First-principles data

- S (P3221), +1.5% biaxial strain in the (0001) plane: r2SCAN+D3(BJ) calculated band gap 2.3 eV [experiment: unstrained S (Fddd): band gap = 2.6 eV (300 K)]
- RbPbI3 (Cmcm): PET-MAD-S 1.6 (machine-learned potential) bulk modulus 16 GPa
- TaV₂W₃ (Cmmm): DFT (LDA) formation energy -0.1 eV per atom
- Au₃Cd (Pm3̄m): AM05 volume 17 Å³ per atom [experiment: Au3Cd (P4/mmm): volume = 17.46 Å³/atom (diffraction)]
- MoMn (Cmmm), uniaxially strained by +1% along [100], zero transverse strain: DFT (PBEsol) density of states within about 0.2 eV of the Fermi level 0.991 states/eV per atom, mean Fermi velocity 4.255 10⁵ m/s, spin polarisation near the Fermi level 38.51 %, largest spin moment on one atom 1.575 μB, energy relative to the unstrained cell 1.258 meV/atom, uniaxial stress, positive in tension 3.142 GPa
- Pt3Pd4NiSi8 (Pm), +3% uniaxial strain along [100]: MACE-MPA-0 (machine-learned potential) volume 15 Å³ per atom
- Sr₂ZnBi₂ (Ibam), uniaxially strained by +1.2% along [001]: SevenNet-l3i5 (machine-learned potential) volume 35 Å³ per atom
- GeTi3O8 (P312): DFT (r2SCAN) (remark: doubtful) lattice constant a 5.783 Å
- Fe6Co5Ni (Cmmm): EAM (force field) volume 11 Å³ per atom
- vacancy-ordered double perovskite Rb₂TeCl₆ (Fm3̄m): PET-OMAD-S (machine-learned potential) (remark: without LO-TO splitting) highest zone-center phonon frequency 286 cm⁻¹ [experiment: highest zone-centre phonon = 300 cm⁻¹ (powder, Raman)]
- Sc₂Ni₂Sn (P4/mbm): DFT (PBE) volume 17 Å³ per atom [experiment: volume = 17.00 Å³/atom (diffraction)]
- GaSc₃N₄ (P4̄3m): revPBE volume 14 Å³ per atom
- TaVS₅ (Pm): DFT (LDA) volume 19 Å³ per atom
- tetragonal double perovskite Sr₂GaSbO₆: DFT (PBEsol) energy relative to the P4/mbm structure -17.87 meV/atom
- TiAg (P4/nmm): PET-OMat-S (machine-learned potential) volume 17 Å³ per atom [experiment: TiAg (P4/mmm): volume = 17.17 Å³/atom (diffraction)]
- SnMoS₄ (Imma): SCAN volume 22 Å³ per atom
- MoRh (R3̄m): DFT (PBEsol) (remark: without LO-TO splitting) highest zone-center phonon frequency 185 cm⁻¹
- MoSiC₂ (P6₃mc): DFT (PBEsol) volume 11 Å³ per atom
- SrSm (R3̄m): DFT (PBE) formation energy 0.1 eV per atom
- wurtzite CdTe (P63mc): hybrid DFT (HSE06) calculated band gap 1.4 eV [experiment: CdTe (P63mc): band gap = 1.47 eV (film, UV-Vis absorption)]
- Ca₄PSbO (I4mm), under biaxial strain of -0.8% in the (001) plane: DFT (PBEsol) mean electron effective mass 0.23 electron masses
- Zr₃Si₃N₈ (P6̄), in the Ge₃Si₃N₈ lattice: DFT (PBEsol) calculated band gap 1.0 eV
- Nb2Mo2Se7Te (Pm): PBE+D3(BJ) formation energy -0.7 eV per atom
- MnFe₇ (P2/m), under biaxial strain of +1% in the (001) plane: DFT (PBE) density of states within about 0.2 eV of the Fermi level 0.923 states/eV per atom, spin polarisation near the Fermi level 44.11 %, largest spin moment on one atom 2.353 μB, energy relative to the unstrained cell 2.217 meV/atom, mean in-plane stress, positive in tension 3.322 GPa
- Co₃Fe (R3̄m): DFT (PBEsol) volume 11 Å³ per atom
- MgZn₂S₂Se (P3m1): HSE06@PBE calculated band gap 2.6 eV
- Sr2MnNiO5 (Ima2): PBE+U largest spin moment on one atom 3.650 μB
- PtNiCu₂ (Pmm2): DFT (PBE) lattice constant a 2.661 Å, lattice constant b 3.653 Å, lattice constant c 5.239 Å, density 12.42 g/cm³, mean distance to the nearest neighbour 2.559 Å
- Ag₃Bi₂SbTe₆ (P3̄m1): DFT (PBE) volume 29 Å³ per atom
- Zn₅HgS₆ (P3m1): PET-OMat-S (machine-learned potential) volume 21 Å³ per atom
- MgCd₃O₄ (P3m1), uniaxially strained by -0.5% along [0001]: PET-OMAD-S (machine-learned potential) energy relative to the unstrained cell 0.092 meV/atom, uniaxial stress, positive in tension -0.363 GPa
- Na₄BaCS (P6̄m2): DFT (r2SCAN) density of states within about 0.2 eV of the Fermi level 0.271 states/eV per atom